Computed values

tetragonal NiCu3(1 0 0) slab (I4/mmm, #139), d_slab = 5.3 Å / WC / electronic DOS in a window of about ±0.2 eV centered on the Fermi energy: 0.717 states/eV per atom
Hf3TaSe8, neutral tantalum on the hafnium site (Ta_Hf) (site 2 of 2) in a sheet, 36 atoms/cell / v2-sregTM / vacuum work function: 5.1 eV
orthorhombic Ag2SiS3 (Cmc21, #36) / HLE17 / electron effective mass: 0.33 mₑ
tetragonal Hf4Pd(1 1 0) slab (I4/mmm, #139), d_slab = 6.8 Å / DFT (PBEsol) / surface formation energy: 1.9 J/m²
orthorhombic CoPt2(0 0 1) slab (Cmcm, #63), d_slab = 3.8 Å / DFT (PBEsol) / vacuum work function: 5.5 eV
BiAsSe3 (R3m), sheet, 2 layers / HISS / EA: 4.9 eV
orthorhombic MnFeNi2 (Pmmm, #47) / DFT (PBEsol) (remark: not the ground state) / electronic DOS in a window of about ±0.2 eV centered on the Fermi energy: 1.264 states/eV per atom / average electron speed at the Fermi level: 2.243 10⁵ m/s / spin polarization near the Fermi level: 39.60 % / largest local magnetic moment (spin contribution): 2.274 μB
chalcopyrite ZnSnAs2 (I-42d), V substituting for Sn, 1 in 8 / r2SCAN meta-GGA / net magnetic moment of the simulation cell (spin only): 1.044 μB / largest local magnetic moment (spin contribution): 1.419 μB
tetragonal Hf4FePt(1 0 1) slab (P4/mcc, #124), d_slab = 6.3 Å / vdW-DF3-opt2 / theoretical energy gap: 0.0 eV
TiRh2Sn (I4/mmm), neutral Sn vacancy, 32-atom cell, from the pure elements / r2SCAN+SOC / E_form: 2.4 eV
CsRbSc2S4 (Pm) / DFT (PBEsol) / V/N: 24 Å^3/atom
monoclinic LiH3NI (P21, #4), neutral hydrogen vacancy (V_H) (site 2 of 3), 48-atom supercell, elemental reference states / r2SCAN+D3(BJ) / E_form: 2.5 eV
monoclinic ordered OsOBr1.5Cl0.5 (C2, #5) / r2SCAN+D3(BJ) / V/N: 20 Å^3/atom
La2OS2 (Ibam), neutral O vacancy, 30-atom cell, from the pure elements / r2SCAN meta-GGA / E_form: 5.5 eV
cubic PdAgTl2Cl6 (Fm-3m, #225), lead-for-thallium substitution (Pb_Tl), 1/8 substitution / DFT (PBEsol) (remark: doubtful) / substitution energy E_sub: -0.1 eV
tetragonal Zr3Au2In (P4/mmm, #123), neutral indium vacancy (V_In), 24 atoms/cell / DFT (PBEsol) / electronic DOS in a window of about ±0.4 eV centered on the Fermi energy: 1.000 states/eV per atom
Zr5Sn4 (P63/mcm) / DFT (PBEsol) / electronic DOS in a window of about ±0.4 eV centered on the Fermi energy: 0.594 states/eV per atom
Sr3Si2As4 (C2/c), (001) surface, 6.2 Å film / r2SCAN meta-GGA / surface formation energy: 0.5 J/m²
GeSi6C (Pmm2), neutral C vacancy, 32-atom cell, from the pure elements / DFT-LDA (remark: doubtful: it includes the strain energy of another functional's geometry) / E_form: 0.2 eV
Hg3ZnS2Se2 (Pmm2), neutral Zn vacancy, 32-atom cell, from the pure elements / r2SCAN+SOC (remark: doubtful: it includes the strain energy of another functional's geometry) / E_form: 3.2 eV
Nb5S2 (P-1), neutral Nb vacancy (13-fold site), 28-atom cell, Nb-rich / DFT (PBEsol) / E_form: 1.7 eV
WMoSe3Te (P-6m2), As substituting for Se (site 2 of 3), 1 in 18 / DFT-LDA (remark: doubtful) / net magnetic moment of the simulation cell (spin only): 0.000 μB / largest local magnetic moment (spin contribution): 0.000 μB
hexagonal zinc telluride (P63mc, #186) / TASK / theoretical max. energy gap near EF: 2.642 eV / theoretical E_LUMO − E_HOMO: 2.642 eV; vs lab value: ZnTe (P63mc): band gap 2.3 eV (nanostructure, micro-photoluminescence of single nanowires at room temperature)
trigonal TaSnS3Se (P3m1, #156), chlorine-for-sulfur substitution (Cl_S) (site 2 of 3), 1/12 substitution / r2SCAN+D3(BJ) / substitution energy E_sub: 0.2 eV